DFT results

ordered AlP₀.₅As₀.₅ (P3m1, no. 156)
functional: DFT-PBEsol
calculated lowest direct bandgap: 1.862 eV

Ga3P2Sb (P3m1)
functional: hybrid DFT (HSE06)
calculated lowest direct bandgap: 0.617 eV
lab value: Ga3P2Sb (alloy, F-43m): band gap = 1.7 eV (film, spectroscopic ellipsometry)

Si3C (P-4m2), P substituting for Si (next to 4 Si), under +1.2% of biaxial strain in the (001) plane, 1 in 24
functional: GFN1-xTB (tight binding)
electronic DOS in a window of about ±0.4 eV centered on the Fermi energy: 0.127 states/eV per atom

C2 Nb1 Ti1 (10-10) (R-3m, no. 166), 4.5 Å film
functional: DFT-PBE
electronic DOS in a window of about ±0.2 eV centered on the Fermi energy: 0.701 states/eV per atom

Pt1 Si2 Zr1 (Pmc2₁, no. 26), neutral vacant platinum site, 32-atom cell
functional: DFT-PBEsol
electronic DOS in a window of about ±0.4 eV centered on the Fermi energy: 0.470 states/eV per atom

gold monoselenide (010) (C2/m, no. 12), 5.6 Å film
functional: DFT (LDA)
surface energy: 1.02 J/m^2

O4 Ti1 W1 (100) (I-4m2, no. 119), 5.9 Å film
functional: DFT-PBE
mean nearest-neighbor separation: 1.871 angstrom
height difference between the highest and lowest nuclei in the film: 5.938 angstrom
shortest interatomic contact: 1.708 angstrom

TiSn2S3Se3 (R3), sheet, 2 layers
functional: r²SCAN+rVV10
remark: doubtful
EA: 6.11 eV

C15 HfZn₂
functional: DFT-PBE
remark: doubtful
electronic DOS in a window of about ±0.4 eV centered on the Fermi energy: 0.910 states/eV per atom

ordered W₀.₅Mo₀.₅Se₂ (P-3m1, no. 164), neutral native tungsten interstitial, 36-atom cell
functional: rev-vdW-DF2
maximum change in position of a host atom: 1.756 angstrom

B1 In1 P2 (11-20) (P3m1, no. 156), 5.5 Å film
functional: DFT (LDA)
remark: doubtful: it includes the strain energy of another functional's geometry
surface energy: 0.48 J/m^2

Al1 In5 Sb6 (Pmm2, no. 25)
functional: PBE0
remark: doubtful: the step to a band edge, which was taken from another method's bands, may not hold here
calculated max. energy gap near E_F: 1.348 eV
calculated HOMO-LUMO energy gap ΔE_HL: 1.348 eV

C1 Si5 (I-4m2, no. 119), nitrogen substituting for carbon, 1 in 5
functional: DFT (r2SCAN)
electronic DOS in a window of about ±0.4 eV centered on the Fermi energy: 0.103 states/eV per atom

zirconium nitride (10-10) (P6₃/mmc, no. 194), 8.3 Å film
functional: DFT-PBE
mean nearest-neighbor separation: 2.243 angstrom
height difference between the highest and lowest nuclei in the film: 6.915 angstrom
shortest interatomic contact: 2.206 angstrom

CaZrS3 (Pnma), (010) surface, 3.7 Å film
functional: HSE06@PBE
ionization potential: 6.86 eV

HfTiS2Se2 (Pm)
functional: PBE+D3(BJ)
mean atomic volume: 21.1 Å3/atom

Pt1 S1 Se5 Sn2 (P3m1, no. 156), arsenic substituting for sulfur, 1 in 4
functional: rev-vdW-DF2
a-axis lattice constant: 3.822 angstrom
lattice parameter c: 16.88 angstrom
average distance from the dopant site to its 3 nearest neighbors: 2.542 angstrom
relative change in volume per atom: -0.406 %

hafnia (100) (P4₂/nmc, no. 137), 5.3 Å film
functional: SevenNet-0 (machine-learned potential)
surface energy: 1.60 J/m^2

AlBN2 (P3m1), (11-20) surface, 8.6 Å film
functional: DFT (LDA)
calculated electronic band gap: 2.70 eV

ilmenite-type MgSnO3 (R-3), (0001) surface, 19.0 Å film
functional: BLYP+D3(BJ)
ionization potential: 5.79 eV

scandium aluminate (R3c, no. 161)
functional: rigid-ion Morse (force field)
C44: 95.66 GPa
Poisson's ratio from the Hill-averaged bulk and shear moduli: 0.285
longitudinal sound velocity v_l (polycrystalline): 9.434 km s⁻¹
polycrystalline shear wave velocity: 5.174 km s⁻¹
Debye temperature (elastic): 796.1 K
lab value: ScAlO3 (Pnma): transverse speed of sound = 4.86 km/s (polycrystal, bulk density 4.15 g/cm3); ScAlO3 (perovskite, Pnma): longitudinal speed of sound = 10.08 km/s (isotropic aggregate)

MnP-type zirconium monotelluride (010) (Pnma, no. 62), 7.6 Å film
functional: WC
E_vac − E_F: 3.89 eV

Co1 Fe2 Ni1 (100) (Imm2, no. 44), 4.9 Å film
functional: DFT-PBE
electronic DOS in a window of about ±0.2 eV centered on the Fermi energy: 0.898 states/eV per atom
spin polarization P close to the Fermi level: -63.69 %
maximum site-projected spin moment: 2.894 μB

Ge1 Hf1 O6 Zn2 (R3, no. 146)
functional: MACE-MPA-0+D3(BJ) (machine-learned potential)
bulk modulus K: 188 GPa